Simulation summary

* (11-20) GeS surface (space group #160), 9.4 Å film: PBE calculated smallest direct gap 1.207 eV; vs observed: bulk GeS (Pnma): smallest direct gap = 1.6 eV (single crystal, room-temperature absorption)
* wurtzite CdS (space group P63mc), (11-20) surface, 8.4 Å film: LDA electron affinity 4.34 eV; vs observed: CdS (P63mc): electron affinity = 4.5 eV (n-type)